trigonal SnSeTe (space group P-3m1); OFR2 (remark: doubtful); electronic DOS in a window of about ±0.2 eV centered on the Fermi energy: 0.669 states/eV per atom
monoclinic ordered ScAl0.25Ga0.75 (space group Cm); DFT (r2SCAN); lowest ω_opt(Γ) (< 0 if imaginary): 29.29 cm⁻¹
tetragonal HgLi2Br4 (space group I-42m), at 1 GPa; r2SCAN+D4; static dielectric constant ε_0: 6.6
monoclinic CdZn5MgO7 (space group Cm); rev-vdW-DF2 (remark: doubtful: it includes the strain energy of another functional's geometry); E_form: -1.68 eV atom⁻¹
RuRh3 (space group Pmmm); PET-MAD-S 1.6 (machine-learned potential); bulk modulus B_0: 253 GPa
cubic RhZrAs (space group F-43m); SCAN; direction-averaged hole mass m_h (harmonic mean): 0.337 m_0
indium(II) telluride-II; DFT (r2SCAN); average volume per atom: 30.2 Å³/atom [lab value: volume 29.22 Å³/atom (diffraction)]
tetragonal RuCrZrMo (space group P4mm); OFR2; calculated E_g: 0.00 eV
rhombohedral Pb2ScNaO6 (space group R3), +1% biaxial strain in the (10-10) plane; DFT (LDA); calculated E_g: 0.95 eV
orthorhombic PdNi2W3Ti6 (space group Immm); HSEsol; electronic DOS in a window of about ±0.4 eV centered on the Fermi energy: 0.381 states/eV per atom
tetragonal tantalum(II) oxide (space group P4/nmm), +1.2% uniaxial strain along [001]; AM05; average volume per atom: 11.3 Å³/atom [lab value: unstrained TaO (Fm-3m): volume 10.50 Å³/atom (diffraction)]
TaSiC2 (space group P63mc); PET-OMAD-S (machine-learned potential); bulk modulus B_0: 200 GPa
orthorhombic Cd2SrGeSi (space group Fmm2); DFT-PBEsol; average volume per atom: 22.5 Å³/atom
trigonal Al3GaN2P2 (space group P3m1), +1.5% biaxial strain in the (0001) plane; WC; average volume per atom: 15.7 Å³/atom
tetragonal GaCoMn2 (space group P4mm), on the lattice of Mn2CoAl; PBEsol+SOC; electronic DOS in a window of about ±0.2 eV centered on the Fermi energy: 0.923 states/eV per atom; largest single-site spin moment (m_max): 2.905 μ_B; largest orbital moment magnitude on any atom: 0.043 μ_B
orthorhombic Al2PtRu2Ti (space group Cmmm); PET-OMAD-S (machine-learned potential); average volume per atom: 13.7 Å³/atom
Mg4PtPdGe2 (space group P-6m2); DFT (r2SCAN); average volume per atom: 17.7 Å³/atom
trigonal GaIn2Na3O6 (space group P-31m), +1% uniaxial strain along [0001]; GW (G0W0@r2SCAN); calculated direct band gap: 4.105 eV
rhombohedral Zn3Cd2Se3Te2 (space group R3m), -1% biaxial strain in the (11-20) plane; DFT (r2SCAN); lattice constant a: 4.230 Å; c-axis lattice parameter: 52.05 Å; density ρ: 5.587 g/cc; average distance from each atom to its closest neighbor: 2.541 Å; shortest Te–neighbor distance in the first coordination shell: 2.609 Å; distance from Te to its farthest first-shell neighbor: 2.781 Å
tetragonal NiPt2Sc (space group P4/mmm); DFT (r2SCAN); electronic DOS in a window of about ±0.2 eV centered on the Fermi energy: 0.517 states/eV per atom; average Fermi velocity: 3.696 10⁵ m/s; degree of spin polarisation around E_F: -64.67 %; largest single-site spin moment (m_max): 0.574 μ_B
Al5As3Sb2 (space group R3m); PET-OMAD-S (machine-learned potential); isotropic shear modulus μ (Hill approximation): 32.04 GPa; isotropic Young's modulus in the Voigt–Reuss–Hill (VRH) scheme: 81.34 GPa; second-order elastic constant C11: 104.5 GPa; second-order elastic constant C12: 36.05 GPa; second-order elastic constant C13: 32.83 GPa; second-order elastic constant C33: 116.7 GPa
monoclinic titanium(IV) oxide (space group P2_1/c); DFT (r2SCAN) (remark: without LO-TO splitting); highest phonon wavenumber at q = 0 (without LO–TO splitting): 1017 cm⁻¹ [lab value: TiO2 (rutile, P42/mnm): highest zone-centre phonon 826 cm⁻¹ (single crystal, B2g mode)]
orthorhombic ordered WGe0.5Si1.5 (space group Amm2); DFT (r2SCAN); EPC constant λ: 0.088; conduction-electron mean free path at 300 K: 43.68 nm
orthorhombic CsHO (space group Cmc2_1), -3% biaxial strain in the (001) plane; r2SCAN+D3(BJ); E_strained − E_unstrained: 3.645 meV/atom; mean in-plane stress (negative in compression): -1.143 GPa
tetragonal GaNiZr4 (space group I422); vdW-DF3-opt2; average volume per atom: 18.9 Å³/atom
monoclinic ZnMgCdSSe2 (space group Cc); DFT (r2SCAN); average volume per atom: 24.7 Å³/atom
tetragonal CaRb2Br2I2 (space group I4/mmm); r2SCAN+D3(BJ); E_form: -2.19 eV atom⁻¹
orthorhombic ordered Ga0.25Al0.75N (space group Amm2), -1% uniaxial strain along [100]; rSCAN; calculated E_g: 3.77 eV [lab value: Ga0.25Al0.75N (alloy, P63mc): band gap 5.2 eV (film, doped, 295 K, photoluminescence)]
rhombohedral Ag2AuNi (space group R3m); hybrid DFT (HSE06) (remark: doubtful); average volume per atom: 16.3 Å³/atom
tetragonal HfBa2O4 (space group I4/mmm); DFT-PBEsol; lowest ω_opt(Γ) (< 0 if imaginary): 82.01 cm⁻¹; ⟨ε_∞⟩: 4.469; mean long-wavelength refractive index: 2.114; double refraction (n_e − n_o): 0.032
cubic La4O (space group Pm-3m); vdW-DF3-opt2 (remark: doubtful); electronic DOS in a window of about ±0.2 eV centered on the Fermi energy: 1.156 states/eV per atom
rhombohedral ZnMgTlBO3Br2 (space group R3); LDA+U; m_e*: 0.54 m_0